Calculated properties

With evGW0@r²SCAN, we obtain for triclinic MgGa2S2Se2 (P1, no. 1) a theoretical smallest direct gap of 3.944 eV.

With rMS-RPBEl, we obtain for tetragonal copper(II) telluride (CuTe) (P4_2/mnm, no. 136) (remark: doubtful: it includes the strain energy of another functional's geometry) a formation energy of 0.0 eV/atom. Experimentally, CuTe (Pmmn) has a formation enthalpy of -23.6 kJ/mol, or -0.1223 eV/atom (powder, 298 K, emf).

Calculations on tetragonal C2HgN2 (I-42d, no. 122) (applied [110]–[001] shear of +4.5%) with DSH yield a theoretical band gap of 8.6 eV.

Calculations on triclinic C9H5N (P-1, no. 2) (under 2 GPa) with r²SCAN+D3(BJ) yield a hole mass (harmonic mean over directions) of 2.836 m_e.

With rev-vdW-DF2, we obtain for hexagonal LaFBr2 (P6_3/mmc, no. 194) a formation energy of -3.0 eV/atom.

With PET-MAD-S 1.6 (machine-learned potential), we obtain for trigonal Hf10Si6C (P-31m, no. 162) (remark: without LO-TO splitting) a highest zone-center phonon of 518 cm-1.

With DFT-r2SCAN, we obtain for hexagonal yttrium heptatantalate (YTa7O19) (P-6c2, no. 188) ((0001) in-plane biaxial strain of +0.5%) (remark: without LO-TO splitting) a highest zone-center phonon of 991 cm-1.

Calculations on orthorhombic Ru2Sn3Pb (Fmm2, no. 42) with DFT-PBEsol yield a formation energy of -0.1 eV/atom.

With DFT-HSE06, we obtain for monoclinic Li2HgSiSSe3 (Cm, no. 8) (Cm chemical order, 50% hetero-pairs) a formation energy of -0.9 eV/atom.

Calculations on trigonal Ba2Cu6In (P-3m1, no. 164) with DFT-PBEsol yield a theoretical band gap of 0.0 eV.

With DFT-PBEsol, we obtain for K3SbBr6 (Fm-3m) a volume of 39 Å³/atom.

With DFT-PBEsol, we obtain for Ca2ZrSnS6 (P21/c) (+0.8% biaxial strain in the (001) plane) a volume of 22 Å³/atom.